Simulation summary

| formula | symmetry | case | functional | remark | result | lab value |
|---|---|---|---|---|---|---|
| magnesium metagermanate ilmenite | - | substitutional ruthenium on the magnesium site, 1 of 8 replaced | r²SCAN+SOC | doubtful | calculated max. energy gap near EF 2.925 eV | undoped MgGeO3 (Pbca): optical gap 5.68 eV (polycrystal, 295 K, diffuse reflectance) |
| AgNCO | No. 148 | - | r²SCAN+rVV10 | - | calculated max. energy gap near EF 3.243 eV; calculated energy gap between occupied and unoccupied states 3.243 eV | - |
| CoIn₅ | No. 140 | substitutional nickel on the cobalt site, 1 of 4 replaced | rMS-RPBEl | doubtful: it includes the strain energy of another functional's geometry | substitution energy -0.59 eV | - |
| MnCo₄ | No. 87 | (110) facet, 3.9 Å thick film | BEEF-vdW | - | density of states within about 0.2 eV of the Fermi energy 1.035 states/eV per atom; spin polarization near EF -60.59 %; maximum spin magnetic moment on a single atom 3.309 μ_B | - |
| TaPt₂Ni | No. 59 | (100) facet, 6.6 Å thick film | BLYP | doubtful: it includes the strain energy of another functional's geometry | surface energy per unit area 1.50 J m-2 | - |
| TiPt2Cu | P4/mmm | (110) surface, 9.1 Å film | LDA | - | density of states within about 0.2 eV of the Fermi energy 0.415 states/eV per atom | - |
| BaCdO2 | Pnma | (001) surface, 11.9 Å film | PBEsol | - | ionisation energy 5.36 eV | - |
| Ca₂RuGa₃ | No. 194 | - | HSE06 | - | density of states within about 0.4 eV of the Fermi energy 0.441 states/eV per atom | - |
| SrTe₃ | No. 113 | - | PBEsol | - | ΔEf -0.82 eV atom⁻¹ | - |
| Cu₂InO₄ | No. 88 | - | HSE06 | - | maximum spin magnetic moment on a single atom 0.643 μ_B | - |
| BaAg₂Al₂ | No. 129 | (100) facet, 9.2 Å thick film | PET-OMat-S (machine-learned potential) | - | surface energy per unit area 0.62 J m-2 | - |
| VPtGa | I4mm | (110) surface, 5.9 Å film | PBEsol | - | work function φ 4.56 eV | - |